Simulation summary

We ran DFT-PBEsol on L12 MnNi3 (#221) and found that its density of states N(E) averaged over approximately E_F ± 0.4 eV is 1.046 states/eV per atom, its spin polarisation of the electronic states near the Fermi level is 16.05 % and its largest atomic spin magnetic moment is 3.063 Bohr magnetons. When MnNi3 (Pm-3m) is measured, the ordered moment is 3.15 μB (for Mn, atomically ordered alloy, approximate value).
We ran MS2 on the (10-10) facet of wurtzite silicon carbide (13.3 Å film, hydrogen-capped) and found that its EA is 2.25 eV.
We ran DFT (LDA) on the (10-10) facet of NiAs-type nickel bismuthide (#194) (7.2 Å film) and found that its computed E_g is 0.00 eV. Experimentally, bulk NiBi (B8_1, P63/mmc) has a band gap of 0 eV (a metal, no gap).
When the (001) surface of AlN (Fm-3m) (8.1 Å film) is calculated with DFT (LDA), the ionisation energy is 5.01 eV. When AlN (P63mc) is measured, the ionisation energy is 9.5 eV (air-exposed epitaxial film, unchanged after sputter and anneal, synchrotron ARUPS).
We ran DFT-PBE on the (001) facet of B20 nickel monosilicide (4.5 Å film) and found that its work function Φ is 4.84 eV. In the lab, NiSi (Pnma) shows a work function of 4.82 eV.
When trigonal lanthanum scandate (#156) is calculated with DFT-PBEsol (remark: doubtful), the lattice parameter a is 3.680 angstrom and the average nearest-neighbor distance is 2.180 angstrom.
When α-HGaO2 (Pnma) is calculated with DFT-PBEsol, the atomic volume is 8.1 A^3/atom. Experimentally, it has a volume of 8.22 Å³/atom (293 K, diffraction).
When rhombohedral TaV2Co6Ni3 (#166) is calculated with DFT (r2SCAN) (remark: doubtful), the density of states N(E) averaged over approximately E_F ± 0.4 eV is 0.589 states/eV per atom, the spin polarisation of the electronic states near the Fermi level is -48.67 %, the largest atomic spin magnetic moment is 1.126 Bohr magnetons and the mixing energy relative to VCo2Ni and TaCo2Ni in the R-3m structure is 13.85 meV atom⁻¹.